Y3Sc2Si3 [P6_3/mcm] | PBE | magnetization M 0.00 Bohr magnetons per atom
Na2PtHgBi2 [Pmc2_1], no spin | r2SCAN | bulk modulus K 40 GPa
NaSrP [P-62m] | LAK | magnetization M 0.00 Bohr magnetons per atom
B4S6Cl4 [P1] | r2SCAN+D4 | magnetization M 0.00 Bohr magnetons per atom
Na2MnF5 [P-1] | r2SCAN+U+rVV10 | theoretical density 2.94 g/cm3 | signed distance to the hull of all other phases (positive above) 56 meV/atom
ScNiAs [P-62m] | PBE | theoretical density 6.40 g/cm3 | signed distance to the hull of all other phases (positive above) 33 meV/atom | cohesive energy 4.93 eV atom⁻¹ | density of states at the Fermi energy 0.34 per eV per atom
K3OsO6 [P2_1] | r2SCAN | ΔH_f -1.40 eV atom⁻¹
Li8GdAg [P4/mmm] | r2SCAN | largest atomic magnetic moment 7.43 μ_B | volume magnetization μ_0M 0.00 T | absolute spin polarisation at the Fermi level 0.0 % | lowest energy among non-FM spin configurations, referenced to FM -10 meV per magnetic atom
Ni4As3P5 [R3] | r2SCAN | calculated E_g 0.00 eV
MgHg2 [I4/mmm], compare: mixture | RPBE against the same mixture | RPBE formation energy with respect to the mixture of competing phases 116 meV/atom
MgBe2P2 [P-3m1] | DD-r2SCANH | calculated E_g 1.58 eV
Ba2CrWO6 [I4/mmm] | r2SCAN | largest atomic magnetic moment 2.95 μ_B | volume magnetization μ_0M 0.00 T | lowest energy among non-FM spin configurations, referenced to FM -39 meV per magnetic atom
BaFeSi2O6 [I4/mmm] | r2SCAN | calculated E_g 2.05 eV
Bi3O4Cl [P4/mmm] | r2SCAN+rVV10 | average volume per atom 17.2 A^3/atom; vs experimental value: Bi3O4Cl (C2/c): volume 18.66 Å³/atom (293 K, diffraction)
kesterite Cu2ZnSiS4 [I-4] | HSE06 | average volume per atom 18.3 A^3/atom; vs experimental value: Cu2ZnSiS4 (Pmn21): volume 18.26 Å³/atom (296 K, diffraction)
B3O3N [R32] | r2SCAN | average volume per atom 9.5 A^3/atom